{"compound": "1T-MnLi2O2", "method": "PBE", "calculated band gap [eV]": 2.0}
{"compound": "B1 calcium sulfide", "experiment": "formation enthalpy -480 kJ/mol (298 K)", "method": "rev-vdW-DF2", "energy of formation [eV per atom]": -2.3}
{"compound": "potassium tetrafluorocuprate(II)", "space_group": "No. 64", "experiment": "volume 15.85 Å³/atom (diffraction)", "method": "r2SCAN", "volume [Å³ per atom]": 15}
{"compound": "Ti2In2Ba4O11", "space_group": "No. 42", "method": "HSE06", "calculated least direct gap [eV]": 3.61, "density [g/cm³]": 6.07}
{"compound": "PtNiMn2Sb2", "space_group": "No. 160", "method": "r2SCAN", "net moment [μB per atom]": 1.4}
{"compound": "potassium oxide", "space_group": "No. 12", "experiment": "K2O (Fm-3m): formation enthalpy -361 kJ/mol (298 K)", "method": "HSE06", "energy of formation [eV per atom]": -0.9}
{"compound": "rubidium hexafluorotungstate(V)", "space_group": "No. 166", "method": "PBE", "net moment [μB per atom]": 0.1}
{"compound": "Ca2Bi2Se2S3", "space_group": "R-3m", "method": "HSE06", "calculated least direct gap [eV]": 1.85}
{"compound": "CrIn2AsTe3", "space_group": "No. 160", "method": "r2SCAN linear response, mean field", "mean-field Néel temperature by linear response [K]": 572}
{"compound": "Co2FeMnP2", "space_group": "No. 31", "method": "PBE", "density [g/cm³]": 7.26, "energy above competing phases [meV/atom]": 3, "cohesive energy [eV/atom]": 4.90, "states at Fermi level [per eV per atom]": 0.26}
{"compound": "GaInCuO4", "space_group": "No. 160", "method": "r2SCAN", "energy of formation [eV per atom]": -1.5}
{"compound": "RuPdF7", "space_group": "No. 11", "method": "r2SCAN+rVV10", "largest atomic moment [μB]": 1.52, "magnetisation [T]": 0.00, "lead of parallel spins over the best other order [meV per magnetic atom]": -6}